Simulation summary

We ran MACE-MPA-0 (machine-learned potential) on tetragonal intermetallic TiTaIn<sub>2</sub> [P4/mmm, No. 123] and found that its bulk elastic modulus is 127 GPa.
We ran MACE-MPA-0 (machine-learned potential) on monoclinic gallium scandium indium nitride GaScIn<sub>2</sub>N<sub>4</sub> [Cm, No. 8] (+2% biaxial strain in the (100) plane) (remark: without LO-TO splitting) and found that its ω<sub>max</sub>(Γ) is 533 cm^-1.
When tetragonal cadmium silicon diarsenide (CdSiAs<sub>2</sub>) [P-4m2, No. 115] is calculated with LDA, the volume is 23.2 Å³ per atom.
We ran PET-OMat-S (machine-learned potential) on orthorhombic intermetallic Ti<sub>4</sub>Co<sub>3</sub>Cu [Pmmm, No. 47] and found that its lowest zone-center optical phonon frequency (negative if imaginary) is -27.29 cm^-1.
As measured, unstrained AgAlSe2 (I-42d) has a band gap of 2.7 eV (powder, diffuse reflectance). We ran PBEsol on chalcopyrite silver aluminium diselenide (-2% uniaxial strain along [100]) and found that its calculated VBM–CBM gap is 1.08 eV.
When hexagonal aluminium (Al) [P6/mmm, No. 191] is calculated with r2SCAN, the DOS near E<sub>F</sub> (about ±0.2 eV) is 0.385 states/eV per atom and the mean carrier speed at the Fermi energy is 15.01 10⁵ m/s.
We ran vdW-DF2 on tetragonal rubidium silver carbide RbAgC<sub>2</sub> [P4/mmm, No. 123] and found that its calculated VBM–CBM gap is 2.56 eV.
In experiments on unstrained ZnSe0.5Te0.5 (alloy, F-43m), the band gap is 2.12 eV. We ran HSE06 on Zn2TeSe [Cm] (+2.4% biaxial strain in the (001) plane) and found that its calculated direct band gap is 2.114 eV.
When tetragonal Ga<sub>2</sub>PSb [I-42d, No. 122] is calculated with HSE12, the calculated VBM–CBM gap is 1.85 eV.
When orthorhombic In<sub>4</sub>AlPAs<sub>4</sub> [Imm2, No. 44] (+2% uniaxial strain along [100]) is calculated with HSE06 (remark: without LO-TO splitting), the ω<sub>max</sub>(Γ) is 351 cm^-1.
We ran r2SCAN on rhombohedral PbGe<sub>3</sub>Si<sub>2</sub>N<sub>8</sub> [R3m, No. 160] and found that its volume is 10.2 Å³ per atom.
When TaIrAuNi [I-4m2] is calculated with MACE-MPA-0 (machine-learned potential), the volume is 15.0 Å³ per atom.
When ordered ZnS₀.₂₅Se₀.₂₅Te₀.₅ [No. 8] (-3% uniaxial strain along [010]) is calculated with PBEsol, the lowest zone-center optical phonon frequency (negative if imaginary) is 44.65 cm^-1.
When triclinic potassium rubidium gallium fluoride KRbGa<sub>2</sub>F<sub>6</sub> [P1, No. 1] is calculated with vdW-DF2, the G<sub>H</sub> is 10.33 GPa, the Young's modulus (Voigt–Reuss–Hill average) is 27.01 GPa, the max. Γ phonon freq. (computed cell) is 545.6 cm^-1, the mixing energy relative to RbGaF<sub>3</sub> and KGaF<sub>3</sub> in the P-1 structure is 2.014 meV per atom, the Poisson's ratio (Voigt–Reuss–Hill average) is 0.308 and the aggregate compressional wave velocity V<sub>P</sub> is 3.370 km/s.
We ran HSE06 on monoclinic RbHBrI [Pm, No. 6] and found that its calculated direct band gap is 4.772 eV.
We ran r2SCAN on monoclinic intermetallic Pd<sub>6</sub>Ag<sub>3</sub>AuSn<sub>2</sub> [Cm, No. 8] and found that its Ag–neighbour distance averaged over the 12 closest atoms is 2.872 angstrom and its Au–neighbour distance averaged over the 12 closest atoms is 2.874 angstrom.
Experimentally, Cu3Si (phase not stated) has a formation enthalpy of -13.6 kJ/mol. We ran HSE06 on tetragonal tricopper silicide (Cu<sub>3</sub>Si) [P4/mmm, No. 123] and found that its enthalpy of formation is 0.08 eV per atom.
We ran EAM (force field) on tetragonal intermetallic Pt<sub>2</sub>AgCu<sub>5</sub> [P4/mmm, No. 123] and found that its c<sub>44</sub> is 72.46 GPa, its Poisson's ratio (Voigt–Reuss–Hill average) is 0.366, its aggregate compressional wave velocity V<sub>P</sub> is 3.763 km/s, its polycrystalline shear wave velocity is 1.730 km/s and its Debye characteristic temperature from elastic data is 248.4 K.
When orthorhombic Ca<sub>3</sub>SiO [Imma, No. 74] (-1% biaxial strain in the (001) plane) is calculated with r2SCAN (remark: without LO-TO splitting), the ω<sub>max</sub>(Γ) is 409 cm^-1.
We ran PBEsol on Ti3ReNi2 [P4/mmm] (-1.5% uniaxial strain along [100]) and found that its DOS near E<sub>F</sub> (about ±0.2 eV) is 1.024 states/eV per atom, its energy relative to the unstrained structure is 1.701 meV per atom and its axial stress under uniaxial loading (tensile positive) is -3.070 GPa.
Measurements on Pt2Si (I4/mmm) find a formation enthalpy of -213 kJ/mol (298 K). We ran PBEsol on Pt2Si [Fm-3m] and found that its enthalpy of formation is -0.74 eV per atom.
We ran r²SCAN0 on rhombohedral GaAl<sub>2</sub>B<sub>2</sub>Sb<sub>5</sub> [R3m, No. 160] (-1.5% uniaxial strain along [0001]) and found that its calculated direct band gap is 0.983 eV, its energy relative to the unstrained structure is 2.599 meV per atom and its axial stress under uniaxial loading (tensile positive) is -2.321 GPa.
When tetragonal LaSb<sub>2</sub>O<sub>4</sub>Br [P4/mmm, No. 123] is calculated with PBEsol, the enthalpy of formation is -2.01 eV per atom.
We ran OFR2 on hexagonal intermetallic Mg<sub>5</sub>In [P-62m, No. 189] and found that its DOS near E<sub>F</sub> (about ±0.2 eV) is 0.467 states/eV per atom.